Calculated properties

Crystal  Symmetry  System  Method  Result  expt.
CaTiO3  R3c  -  r2SCAN, for one domain at 0 K  absolute c-axis piezoelectric strain coefficient d33 30.0 pC/N  -
Cu₃TiTa₃O₁₁  C2/c, #15  -  r2SCAN+U  density ρ 7.66 g/cm³; formation energy ΔEcp relative to the most competing phases 37 meV atom⁻¹  -
Ta₄CoGe  P4/mcc, #124  -  DFT-r2SCAN  density ρ 14.66 g/cm³; formation energy ΔEcp relative to the most competing phases 32 meV atom⁻¹; cohesive energy 7.04 eV/atom; D(EF) 0.59 per eV per atom  -
orthorhombic GeS  Pnma  -  r2SCAN+D4  B0 28 GPa  bulk modulus = 40.7 GPa (alpha-SnS type)
Na₄ScAs  P4/nmm, #129  (112) face  DFT-r2SCAN  surface energy σ 0.3 J/m²  -
Sc₃Os₄Sn  Im-3m, #229  (321) face  DFT-r2SCAN  surface energy σ 2.0 J/m²  -
dilead trioxide  Pnma, #62  -  DFT-HSE06  calculated direct gap Eg^dir 2.62 eV; density ρ 8.46 g/cm³; formation energy ΔEcp relative to the most competing phases 55 meV atom⁻¹  Pb2O3 (monoclinic, P21/c): density = 10.05 g/cm³
Ga5O3(BO3)3  R-3c  temperature: 300  Boltzmann equation in PET-MAD, on a structure that the potential relaxed and DFT didn't  fractional contribution of the wave-like channel to κph at room temperature from the BTE using a machine-learning potential (MLP) 13.65 %; four-phonon scattering rate normalized to the total rate for heat-carrying phonons at room temperature (BTE with MLP force constants) 7.7 %; MLIP-BTE mean free path Λ50 at 50% thermal conductivity accumulation at room temperature 32.2 nm; κ_lat (a axis, 300 K, MLIP-BTE) 5.30 W m-1 K-1; bb component of the lattice thermal conductivity tensor at room temperature (BTE with MLIP force constants) 5.30 W m-1 K-1; κL along c at room temperature (MLIP-BTE) 4.19 W m-1 K-1  -
NaGa(CN₂)₂  Pnma, #62  -  r2SCAN+rVV10  net spin moment 0.0 Bohr magnetons per atom  -
NaAlTe₂  I4/mcm, #140  -  G₀W₀@r2SCAN  smallest direct quasiparticle gap from G0W0 on top of r2SCAN 2.68 eV; energy difference between the lowest direct and fundamental quasiparticle gaps (G₀W₀, r²SCAN starting point) 0.04 eV  -
Co2V2O7  P-1  -  r2SCAN+U  cell volume per atom 12 Å^3/atom  Co2V2O7 (P21/c): volume = 11.71 Å³/atom (diffraction)
Na3MgN  P4/nmm  -  DFT-r2SCAN  cell volume per atom 22 Å^3/atom  -
dicobalt phosphide  Fm-3m, #225  (331) face, spin polarisation off  DFT-r2SCAN  surface energy σ 2.4 J/m²  -
Na₂Sr₂N  P-3m1, #164  -  DFT-PBEsol  electrical resistivity due to phonon scattering at room temperature along the least resistive direction 7.21 μΩ-cm; ratio of the largest to the smallest principal resistivity 71.88; phonon-limited electrical resistivity at 77 K from the Ziman formula 2.04 μΩ-cm; phonon-limited (1/ρ)(dρ/dT) at room temperature 0.355 % per K; Drude scattering time τ at room temperature 33.3 fs; plasma frequency (PBEsol) 3.70 eV  -
zinc-blende BP  F-43m  -  TASK  calculated direct–fundamental bandgap difference (TASK) 2.07 eV  -
disodium sulfite  P-3, #147  element: S, hole: whole  DFT-r2SCAN  first peak position above the first inflection point 0.5 eV  -
NaCu3TiSe4  Cm  -  DFT-HSE06  cell volume per atom 22 Å^3/atom  -
tin(II) tungstate  Pnna, #52  -  r2SCAN+U  density ρ 7.37 g/cm³; formation energy ΔEcp relative to the most competing phases 8 meV atom⁻¹  -
WB6O12  Pnnm  -  DFT-HSE06  calculated E_gap 4.7 eV  -
carborundum  F-43m, #216  temperature: 300, grain: 20  Boltzmann equation in PET-MAD, on a structure that the potential relaxed and DFT didn't  average lattice thermal conductivity at room temperature from the Boltzmann transport equation with a machine-learned potential 484.34 W m-1 K-1; phonon thermal conductivity in the direction of highest conductivity at room temperature from Boltzmann transport calculations with an ML potential 484.34 W m-1 K-1; smallest eigenvalue of κ_lat (ML potential, phonon BTE, T = 300 K) 484.34 W m-1 K-1; highest-to-lowest directional ratio of lattice thermal conductivity κl at room temperature obtained by solving the BTE with a machine learning potential (MLP) 1.00; mean lattice contribution to the thermal conductivity at room temperature with all elements monoisotopic (Boltzmann equation, machine-learnt potential) 548.92 W m-1 K-1; MLIP-BTE average phonon linewidth normalized by frequency at room temperature 0.16 %  thermal conductivity = 490 W/(m K) (β (3C), single crystal, 300 K)
theta-aluminum(III) oxide  C2/m, #12  (100) face  DFT-r2SCAN  valence band maximum below the vacuum level 7.1 eV  -
PtAu₃  I4/mmm, #139  -  DFT-r2SCAN  calculated E_gap 0.0 eV  -
HgIn₆Te₄  P-1, #2  (11-1) face  r2SCAN+rVV10  surface energy σ 0.4 J/m²  -
PtHfS4  P-3m1  -  r2SCAN+rVV10  cell volume per atom 21 Å^3/atom  -